Computed values

| compound | space group | case | theory | remark | result | expt. |
|---|---|---|---|---|---|---|
| MnFe6Co | P4/mmm | -0.5% biaxial strain in the (001) plane | PET-OMat-S (machine-learned potential) | - | energy relative to the unstrained cell 0.435 meV/atom; mean in-plane stress, positive in tension -1.230 GPa | - |
| BCaNi₆Zr | P4mm | - | LAK | - | calculated band gap 0.00 eV | - |
| TiSSe | - | sheet, on the lattice of ZrSSe | DFT-PBEsol | doubtful | electron affinity 5.36 eV | - |
| SSeSn₂ | R3̄m | - | SevenNet-0 (machine-learned potential) | - | formation energy -0.42 eV/atom | - |
| CoK₃O₄Pd | Cmcm | - | PBE+U | - | volume 17.8 Å³/atom | - |
| Ni2Ge | P63/mmc | at 6 GPa | DFT-PBEsol | - | density of states within about 0.2 eV of the Fermi level 0.587 states/eV per atom | - |
| InN₂Sc | Pmn2₁ | - | DFT (LDA) | - | hole mass (harmonic mean over directions) 1.112 m_e | - |
| Al₃BN₄ | P4̄3m | - | GW (G₀W₀@PBEsol) | - | calculated smallest direct gap 4.670 eV | - |
| WMoRuO9 | P4mm | +2% biaxial strain in the (110) plane, other dimensions held | DFT-PBE | doubtful | density of states within about 0.4 eV of the Fermi level 0.326 states/eV per atom | - |
| orthorhombic BaO₃Ti | - | (010)-plane biaxial strain: +1.5% | GLLB-SC | doubtful | hole mass (harmonic mean over directions) 1.448 m_e | - |
| O₅SiW | I4mm | under 3 GPa | HSEsol | - | calculated band gap 3.04 eV | - |
| cubic KNbO₃ | - | under +1.5% shear between [001] and [110] | DFT-PBEsol | - | calculated band gap 1.51 eV | - |
| Ge | I4/mmm | optimized from an Immm cell | RPBE | doubtful: it includes the strain energy of another functional's geometry | energy relative to the diamond structure 364.8 meV/atom | - |
| AsGa₂P | P4̄m2 | under +1.5% shear between [110] and [001] | DFT (LDA) | - | energy relative to the unstrained cell 0.916 meV/atom; shear stress 0.925 GPa | - |
| Hg2SSe | P3m1 | -2.25% biaxial strain in the (0001) plane | PBE0 | - | calculated band gap 0.68 eV | - |
| N₅NbTi₄ | R3̄m | - | GFN1-xTB (tight binding) | - | elastic constant C44 100.5 GPa | - |
| wurtzite ZnO | P63mc | at 5 GPa | GLLB-SC | - | calculated band gap 2.31 eV | ZnO (P63mc) at ambient pressure: band gap 3.2 eV (bulk) |
| CaGeMnO₅ | C2/c | - | PBE+U | - | formation energy -2.40 eV/atom | - |
| TaWN2 | Pmm2 | Pmm2 order with 33% unlike pairs | DFT-PBEsol | - | formation energy -0.85 eV/atom | - |
| O₉Pb₂SnTi₃ | P3̄m1 | - | DFT-PBEsol | doubtful | mean electron effective mass 0.65 m_e | - |
| HfSi₄Ti₃ | Pmmm | (010)-plane biaxial strain: -0.5% | DFT-PBEsol | - | calculated band gap 0.00 eV | - |
| BiLaO₃ | Pmm2 | - | SevenNet-0+D3(BJ) (machine-learned potential) | - | formation energy -2.29 eV/atom | - |
| CaCeFe₂O₆ | R32 | - | CHGNet 0.3.0 (machine-learned potential) | - | lowest optical phonon at the zone centre (negative if imaginary) -105.6 cm⁻¹ | - |
| Ga₂MgO₆Pb | R3̄ | under 3 GPa | DFT-HSE06 | - | calculated band gap 3.38 eV | - |
| Al2AsBi | P-4m2 | - | SevenNet-0+D3(BJ) (machine-learned potential) | - | elastic constant C44 21.99 GPa; Poisson's ratio (Hill average) 0.366; longitudinal speed of sound in a polycrystal 3.938 km/s; transverse speed of sound in a polycrystal 1.809 km/s; elastic Debye temperature 202.9 K | - |
| YSc2Al2N5 | R-3m | - | PET-MAD-S 1.6 (machine-learned potential) | - | lowest optical phonon at the zone centre (negative if imaginary) 104.3 cm⁻¹ | - |
| Pb₂SSe₂Sn₂Te | P4/mmm | - | DFT-PBEsol | - | volume 27.9 Å³/atom | - |
| PdFe | Pm-3m | - | DFT-r2SCAN | not the ground state | density of states within about 0.2 eV of the Fermi level 1.050 states/eV per atom; spin polarisation near the Fermi level -74.44 %; largest spin moment on one atom 3.426 μB | PdFe (CuAu type, P4/mmm): ordered moment 2.9 μB (for Fe, ordered state) |
| BC₂N | Pmm2 | - | GW (G₀W₀@PBE) | - | calculated band gap 2.96 eV | BC2N (phase not stated): band gap 2.0 eV |
| As₈OsRu₃ | C2/m | - | HSEsol | doubtful: the step to a band edge, which was taken from another method's bands, may not hold here | calculated smallest direct gap 1.588 eV | - |
| La₈Te | P6̄2m | (112̄0)-plane biaxial strain: +3% | DFT-PBEsol | - | lattice constant a 9.734 Å; lattice constant c 3.943 Å; density 6.549 g/cm³; mean distance to the nearest neighbour 3.387 Å; shortest distance from Te to its first shell of neighbours 3.223 Å; longest distance from Te to its first shell of neighbours 3.943 Å | - |
| beta-Sn | I4₁/amd | uniaxial strain ∥ [110]: -1.6% | DFT-PBE | - | volume 28.2 Å³/atom | unstrained Sn (I41/amd): volume 27.06 Å³/atom (298 K, diffraction) |